* F2 O9 Pb2 Ti4 [C2/m], +2% equibiaxial strain in (010): r2SCAN atomic volume 13 Å³ per atom
* Nb1 S7 Se1 Sn3 [R3m]: MACE-MPA-0 (machine-learned potential) atomic volume 24 Å³ per atom
* Ni1 Rh1 Ru4 [P3m1], at p = 2.5 GPa: r2SCAN+rVV10 atomic volume 13 Å³ per atom
* Au2 Ca2 Mg1 [Immm]: BEEF-vdW atomic volume 26 Å³ per atom
* Mn1 Ni5 [P-62m], -0.75% equibiaxial strain in (0001): MACE-MPA-0 (machine-learned potential) atomic volume 11 Å³ per atom
* SO2 [P21]: SevenNet-l3i5+D3(BJ) (machine-learned potential) (remark: doubtful: it relaxed to a cell whose proportions differ from the given one's by over 8%) atomic volume 17 Å³ per atom [experiment: SO2 (Aea2): volume 18.45 Å³/atom (143 K, diffraction)]
* S6 Se2 Ti1 W3 [R-3m]: AM05 atomic volume 18 Å³ per atom
* Ag1 Cu5 Ni2 [C2/m], under uniaxial strain of +2% in the [001] direction: EAM (force field) atomic volume 13 Å³ per atom
* Ca2 Ga1 Pd2 Sn3 [Cm]: PBEsol atomic volume 22 Å³ per atom
* Al2 Co1 Ni1 [Pmma]: PBEsol atomic volume 12 Å³ per atom
* Ag2 Ga1 In1 Se4 [I-4]: PBEsol atomic volume 27 Å³ per atom
* V4Mo3Ru2 [P-3m1], at 2 GPa: SOGGA atomic volume 14 Å³ per atom